LaCoP (space group I41md) (-0.8% biaxial strain in the (001) plane) was studied in r2SCAN, where its DOS within ~0.2 eV of E$_{F}$ equals 0.956 states/eV per atom, its strain-induced change in total energy equals 1.265 meV/atom and its average in-plane stress (tensile positive) equals -1.486 GPa.
Within r2SCAN+rVV10, PtAl$_{4}$Ga (space group P4/mmm) is found to have a V/N of 18 Å³/atom.
Within r2SCAN, AgMg$_{2}$GaO$_{4}$ (space group I$\bar{4}$2m) (remark: without LO-TO splitting) is found to have a highest phonon wavenumber at q = 0 (without LO–TO splitting) of 651 cm^-1.
AgCuAl$_{2}$Se$_{4}$ (space group I$\bar{4}$2m) was studied in HISS+SOC, where its CBM effective mass equals 0.18 m_e.
Within HSE06, Cd2OS (space group I-42d) is found to have a V/N of 20 Å³/atom.
Within PBEsol, LaAuPdGe$_{2}$ (space group I$\bar{4}$m2) is found to have an incompressibility of 112 GPa.
Ba2Ta2O7 (space group C2/m) was studied in HSE06, where its calculated direct gap E$_{g}$,dir equals 6.057 eV.
Within r2SCAN+D3(BJ), Hf$_{4}$TiS$_{6}$Se$_{4}$ (space group P3m1) (uniaxial [1$\bar{1}$00] strain of -1%) is found to have a lattice parameter along the a axis of 3.616 angstrom, a unit-cell parameter c of 29.92 angstrom, a density ρ of 6.189 g/cm^3, a mean NN distance of 2.541 angstrom, a smallest first-neighbour distance of selenium of 2.567 angstrom and a distance from Se to its farthest first-shell neighbor of 2.657 angstrom.
CsNaS (space group P6$_{3}$/mmc) was studied in LDA (remark: doubtful), where its orientationally averaged effective hole mass (harmonic average) equals 0.655 m_e.
V$_{2}$Pd$_{8}$NiRu (space group C2/m) was studied in HSE06, where its calculated band gap equals 0.0 eV.
Within mBEEF, Sr2ScRuO6 (space group Fm-3m) (constrained to the Ba2ScRuO6 lattice) is found to have a highest spin magnetic moment among all atomic sites of 2.056 μB. In experiments on unstrained Sr2ScRuO6 (P21/c), the ordered moment is 1.97 μB (for Ru, 3 K, neutron powder diffraction).
RuPt2 (space group I4/mmm) was studied in PBEsol, where its phonon-limited in-plane resistivity ρ$_{ab}$ at 300 K equals 8.630 μΩ-cm, its ρ$_{c}$ (phonon-limited, 300 K) equals 12.80 μΩ-cm, its electron-phonon mass enhancement parameter λ equals 0.438 and its electron mean free path at 300 K equals 5.430 nm.
Within PBEsol+D3(BJ), PbSi2CGe2 (space group P3m1) (+3% biaxial strain in the (11-20) plane) is found to have a DOS within ~0.2 eV of E$_{F}$ of 0.088 states/eV per atom, a strain-induced change in total energy of 19.50 meV/atom and an average in-plane stress (tensile positive) of 4.959 GPa.
Within PBEsol, Zr2TiHfN4 (space group I4/mmm) is found to have a V/N of 11 Å³/atom.
RbTlCuAuI4 (space group C2) (-0.5% uniaxial strain along [100]) was studied in r2SCAN (remark: without LO-TO splitting), where its highest phonon wavenumber at q = 0 (without LO–TO splitting) equals 240 cm^-1.
Within r2SCAN, delta-Pd$_{2}$Al$_{3}$ (+2% (11$\bar{2}$0) biaxial strain) is found to have a V/N of 16 Å³/atom.
Ni3Si (space group P63/mmc) was studied in GFN1-xTB (tight binding), where its ΔE (vs. Pm$\bar{3}$m phase) equals -1.18 meV/atom.
Within r2SCAN+D3(BJ), Mg$_{2}$GeSn (space group I4/mmm) is found to have a formation energy of -0.1 eV atom⁻¹.
Within PBEsol, LaPdMnGe$_{2}$ (space group I$\bar{4}$m2) (-1% (110) biaxial strain) is found to have a calculated band gap of 0.0 eV.
Within PET-OMAD-S (machine-learned potential), In$_{2}$Al$_{2}$AsSb$_{3}$ (space group P$\bar{4}$m2) (at the lattice parameters of In$_{2}$Al$_{2}$PSb$_{3}$) (remark: without LO-TO splitting) is found to have a highest phonon wavenumber at q = 0 (without LO–TO splitting) of 336 cm^-1.
Na$_{2}$CaSnSTe$_{3}$ (space group Cm) was studied in r2SCAN, where its static relative permittivity equals 7.
In$_{4}$Ga$_{3}$N$_{3}$As$_{4}$ (space group R3m) was studied in HSE06, where its V/N equals 20 Å³/atom.
MnCo$_{5}$ (space group P$\bar{6}$2m) was studied in HSE06 (remark: doubtful: it relaxed to a cell whose proportions differ from the given one's by over 8%), where its formation energy equals 0.0 eV atom⁻¹.
NiPd3O4 (space group Fmmm) was studied in PET-OMAD-S (machine-learned potential), where its incompressibility equals 176 GPa.